FeCu (P4/mmm), (110) surface, 3.5 Å film by PBE -> work function 4.29 eV
monoclinic C₃Hf₂Zr (P2/m) by PBEsol -> a-axis length 5.674 Å, lattice parameter b 3.276 Å, c lattice constant 8.026 Å, cell angle beta (conventional cell) 90.02 degrees
monoclinic GeSi₃TiV(100) slab (C2), 4.1 Å slab by PBE -> mean density of states in a window of roughly ±0.2 eV centred on EF 0.502 states/eV per atom
orthorhombic perovskite strontium hafnate(100) slab (Pnma), 5.8 Å slab by LDA -> calculated bandgap 3.45 eV; vs lab value: SrHfO3 (Pnma): band gap = 6.1 eV (film, spectroscopic ellipsometry)
SiGe (C2/c) by PET-OMAD-S (machine-learned potential) -> cell volume per atom 19.3 Å³/atom
monoclinic Si₆Ti₂W (C2/m) by PBEsol -> a-axis length 8.687 Å, lattice parameter b 3.130 Å, c lattice constant 9.781 Å, volumetric mass density 6.033 g cm⁻³, mean NN distance 2.614 Å, cell angle beta (conventional cell) 112.0 degrees
orthorhombic ordered W₀.₇₅Mo₀.₂₅Se₁.₅Te₀.₅ (Pmm2), phosphorus at the selenium position (site 3 of 3), 1 of 12 replaced by B3LYP -> calculated E_gap (HOMO-LUMO) 0.000 eV
cubic Co₄MoSi₄V₃ (P4̄3m), gallium at the silicon position (site 2 of 2), Ga doping level: 25% by PBE -> mean density of states in a window of roughly ±0.4 eV centred on EF 0.089 states/eV per atom